First-principles data

compound & symmetry & measured & method & result \\
\hline
orthorhombic BaCu$_{3}$Ga$_{5}$ & Imm2 & - & r²SCAN & crystallographic density D$_{x}$ 6.94 g/cm³; crystal binding energy relative to isolated atoms 3.27 eV per atom; D(E$_{F}$) 0.288 per eV per atom \\
monoclinic GeIrF$_{8}$ & Pc & - & r2SCAN+rVV10 & crystallographic density D$_{x}$ 5.77 g/cm³; decomposition energy ΔE$_{d}$ (compound minus competing phases) 3 meV per atom; crystal binding energy relative to isolated atoms 3.96 eV per atom \\
orthorhombic RePdP$_{2}$ & Pnma & - & r2SCAN+rVV10 & crystallographic density D$_{x}$ 9.45 g/cm³; decomposition energy ΔE$_{d}$ (compound minus competing phases) 52 meV per atom; crystal binding energy relative to isolated atoms 5.30 eV per atom; D(E$_{F}$) 0.34 per eV per atom \\
tetragonal strontium oxyorthosilicate & P4/ncc & - & r²SCAN & crystallographic density D$_{x}$ 4.72 g/cm³; crystal binding energy relative to isolated atoms 5.91 eV per atom \\
monoclinic Mn$_{2}$SnGe & P2$_{1}$/m & - & r²SCAN & crystallographic density D$_{x}$ 6.80 g/cm³; decomposition energy ΔE$_{d}$ (compound minus competing phases) 53 meV per atom; crystal binding energy relative to isolated atoms 3.48 eV per atom; D(E$_{F}$) 0.39 per eV per atom \\
hexagonal Nb$_{2}$MnFe$_{3}$ & P6$_{3}$/mmc & - & r²SCAN & crystallographic density D$_{x}$ 8.22 g/cm³; decomposition energy ΔE$_{d}$ (compound minus competing phases) 36 meV per atom; crystal binding energy relative to isolated atoms 5.05 eV per atom; D(E$_{F}$) 0.76 per eV per atom \\
hexagonal strontium monoxide & P6$_{2}$22 & SrO (Fm-3m): cohesive energy = 5.18 eV per atom (with the zero-point motion left in, extrapolated to 0 K, from enthalpies of formation and atomisation); SrO (cubic, Fm-3m): density = 5.05 g/cm³ & r²SCAN & crystallographic density D$_{x}$ 4.57 g/cm³; decomposition energy ΔE$_{d}$ (compound minus competing phases) 213 meV per atom; crystal binding energy relative to isolated atoms 5.08 eV per atom \\
Rb2NiSe3 & P21/m & - & r²SCAN & crystallographic density D$_{x}$ 4.31 g/cm³; decomposition energy ΔE$_{d}$ (compound minus competing phases) 2 meV per atom; crystal binding energy relative to isolated atoms 3.18 eV per atom \\
VF3 & R-3c & density = 3360 kg/m³ (rhombohedral) & r2SCAN+U & crystallographic density D$_{x}$ 3.56 g/cm³; decomposition energy ΔE$_{d}$ (compound minus competing phases) -127 meV per atom \\
tetragonal BiGeS$_{4}$ & I-42m & - & r2SCAN+rVV10 & crystallographic density D$_{x}$ 4.43 g/cm³; decomposition energy ΔE$_{d}$ (compound minus competing phases) 249 meV per atom; crystal binding energy relative to isolated atoms 3.29 eV per atom; D(E$_{F}$) 0.35 per eV per atom \\
Na-ordered gamma-Co$_{2}$NaO$_{4}$ & - & - & r2SCAN+U & crystallographic density D$_{x}$ 4.52 g/cm³; decomposition energy ΔE$_{d}$ (compound minus competing phases) -8 meV per atom \\
monoclinic Nd$_{2}$Tb$_{4}$O$_{8}$(O$_{2}$) & P2$_{1}$/c & - & r2SCAN+rVV10 & crystallographic density D$_{x}$ 7.54 g/cm³; decomposition energy ΔE$_{d}$ (compound minus competing phases) 36 meV per atom \\
NaLiS & P4/nmm & - & r2SCAN+rVV10 & crystallographic density D$_{x}$ 1.82 g/cm³; decomposition energy ΔE$_{d}$ (compound minus competing phases) 51 meV per atom; crystal binding energy relative to isolated atoms 3.30 eV per atom \\
rhombohedral YHf$_{3}$N$_{5}$ & R3 & - & r²SCAN & crystallographic density D$_{x}$ 10.74 g/cm³; decomposition energy ΔE$_{d}$ (compound minus competing phases) 226 meV per atom; crystal binding energy relative to isolated atoms 6.93 eV per atom \\
tetragonal MnInSi & P4/nmm & - & r²SCAN & crystallographic density D$_{x}$ 6.56 g/cm³; decomposition energy ΔE$_{d}$ (compound minus competing phases) 174 meV per atom; crystal binding energy relative to isolated atoms 3.48 eV per atom; D(E$_{F}$) 0.51 per eV per atom \\
rhombohedral Mn$_{4}$N$_{3}$ & R-3m & - & r²SCAN & crystallographic density D$_{x}$ 6.16 g/cm³; decomposition energy ΔE$_{d}$ (compound minus competing phases) 45 meV per atom; crystal binding energy relative to isolated atoms 4.44 eV per atom; D(E$_{F}$) 0.34 per eV per atom \\